| Compound | Space group | System | Theory | Remark | Result | measured |
|---|---|---|---|---|---|---|
| Pt | #225 | at 2.5 GPa | DFT-LDA | - | volume per atom 14.6 Å3/atom | Pt (Fm-3m) at ambient pressure: volume 15.08 Å³/atom (diffraction) |
| zinc-blende AlP | F-43m | +1.5% biaxial strain in the (001) plane | PET-OMAD-S (machine-learned potential) | - | E_strained − E_unstrained 3.237 meV/atom; average of the two in-plane principal stresses (tension taken as positive) 1.691 GPa | - |
| NaCl-type PSc | - | - | GGA-PBEsol | - | VRH shear modulus G 68.60 GPa; Young's modulus (Voigt–Reuss–Hill average) 168.9 GPa; elastic stiffness coefficient c11 243.3 GPa; elastic stiffness coefficient c12 35.21 GPa; elastic stiffness coefficient c44 51.59 GPa; max. Γ phonon freq. (computed cell) 332.0 1/cm | - |
| fluorite-type CoSi2 | #225 | at 15 GPa | GGA-PBE | - | mean density of states in a window of roughly ±0.2 eV centred on E_F 0.321 states/eV per atom; mean magnitude of the group velocity on the Fermi surface 7.770 10⁵ m/s | - |
| ordered chalcopyrite P2SnZn | - | - | GGA-PBEsol | - | theoretical minimum direct band gap 0.810 eV | band gap 1.66 eV |
| wurtzite BP | P63mc | +2% biaxial strain in the (0001) plane | GW (G0W0@PBE) | - | theoretical band gap 1.79 eV | unstrained BP (adamantine, F-43m): band gap 2.0 eV (300 K) |
| ordered NbAs0.5P1.5 | #8 | - | DFT-LDA | doubtful: it includes the strain energy of another functional's geometry | formation energy per atom -0.75 eV/atom | - |
| rhombohedral Sb | R-3m | -2% biaxial strain in the (10-10) plane | GGA-PBEsol | - | volume per atom 29.1 Å3/atom | unstrained Sb (R-3m): volume 30.14 Å³/atom (diffraction) |
| AsNbSi | #129 | biaxial ε_∥ = +1%, (001) plane | GGA-PBE | - | mean density of states in a window of roughly ±0.2 eV centred on E_F 0.259 states/eV per atom; E_strained − E_unstrained 3.394 meV/atom; average of the two in-plane principal stresses (tension taken as positive) 3.146 GPa | - |
| Cu-Ag-Sn compound CuAg2Sn | #225 | - | DFT-LDA | - | volume per atom 16.4 Å3/atom | - |
| ordered Sc0.5Al0.5N | #156 | +2.4% biaxial strain in (0001), no Poisson relaxation | PET-OMAD-S (machine-learned potential) | - | E_strained − E_unstrained 16.30 meV/atom; average of the two in-plane principal stresses (tension taken as positive) 8.387 GPa | - |
| C2SiTa | #115 | - | GGA-PBEsol | - | bulk modulus K 205 GPa | - |